Calculated properties

As3Ga4In3P4 [R3m], neutral phosphorus-site vacancy (next to 3 Ga and 1 In), 42-atom supercell, referenced to the pure elements; PET-OMat-S+D3(BJ) (machine-learned potential); ΔE_f 2.8 eV
Ge2SSb4Te7 [Cm], neutral antimony-on-germanium antisite defect (6-fold site), 42-atom supercell, referenced to the pure elements; rVV10; ΔE_f 0.2 eV
CuIn2Ni2, thin film exposing the (11-20) face, with a thickness of about 8 Å, orientation given in the ordered crystal's own axes; SOGGA; near-Fermi-level density of states (DOS, window half-width ≈ 0.2 eV) 0.631 states/eV per atom
Cu2RbS4V [Ama2], phosphorus substitutional on sulfur (next to 2 Cu and 1 V), 1-in-16 replacement; HSE; computed widest gap in the density of states around E_F 1.064 eV; computed E_gap (HOMO-LUMO) 0.833 eV; total magnetic moment per cell 1 μ_B; vs observed: undoped Cu2RbS4V (Ama2): band gap 1.45 eV (optical measurement)
N2ScY [Pmm2], carbon substitutional on nitrogen (site 6 of 8), 1-in-16 replacement; GGA-PBEsol (remark: doubtful); total magnetic moment per cell 0.376 μ_B; maximum local spin moment 0.149 μ_B
NiSi2Ta2 (1 0 0) [C2/m], film thickness 8.3 Å; r²SCAN; specific surface energy 3.0 J/m2
Fe3Co2 [P4/mmm], (110) surface, 5.9 Å film; r²SCAN; specific surface energy 2.7 J/m2
IrY8Zn2 (1 0 0) [C2/m], film thickness 8.4 Å; r²SCAN; work function Φ 3.2 eV
NbTa [Fd-3m], titanium substitutional on niobium, 1-in-16 replacement; HSE12s; near-Fermi-level density of states (DOS, window half-width ≈ 0.4 eV) 1.208 states/eV per atom
As2Ga2InP [P3m1], neutral indium-site vacancy (site 1 of 2), 36-atom supercell, referenced to the pure elements; SCAN+rVV10 (remark: doubtful: it includes the strain energy of another functional's geometry); ΔE_f 2.4 eV
HgSe2Te, antimony substitutional on selenium in a sheet, 1-in-24 replacement; r2SCAN+D3(BJ)-ATM; substitutional energy 1.0 eV
Al3AsP2S3Zn3 [Cm]; mTASK; computed energy band gap 3.5 eV
As4Ga2In3Sb (11-20) [R3m], film thickness 6.4 Å; DFT-LDA (remark: doubtful: it includes the strain energy of another functional's geometry); specific surface energy 0.6 J/m2
Al5CuNi4 (1 1 0) [P4/mmm], film thickness 8.2 Å; optB88-vdW; work function Φ 4.7 eV
Hf2N4Zr3 [P-3m1]; SevenNet-l3i5 (machine-learned potential); formation enthalpy -1.6 eV atom⁻¹
antiferrodistortive O3SrTi, ruthenium substitutional on titanium, 1-in-8 replacement; r2SCAN+D3(BJ)-ATM; substitutional energy 7.1 eV
As2CdGe2P2Zn [C2]; r²SCAN; Debye temperature (elastic) 339.3 K
Pb8S3Se3Te2 [Pm]; r²SCAN; unit cell dimension a 7.566 Å; unit cell dimension b 4.372 Å; c-axis length 14.55 Å
HfNbPd, thin film exposing the (100) face, with a thickness of about 8 Å, orientation given in the ordered crystal's own axes; vdW-DF3-opt1; work function Φ 3.9 eV
AgMg2Y [Imm2]; GGA-PBEsol; bulk elastic modulus 56 GPa
InAl3As2Sb2 [R3m], (11-20) surface, 6.4 Å film; DFT-LDA; E_vac − E_CBM 4.9 eV
AsO5Ta, thin film exposing the (100) face, with a thickness of about 10 Å, orientation given in the ordered crystal's own axes; HSE; E_vac − E_CBM 5.0 eV
CsCl-type SmTl (1 1 0), film thickness 13.7 Å; GGA-PBEsol; work function Φ 3.3 eV
B2CaIr2 [Fddd]; r2SCAN+SOC; near-Fermi-level density of states (DOS, window half-width ≈ 0.2 eV) 0.157 states/eV per atom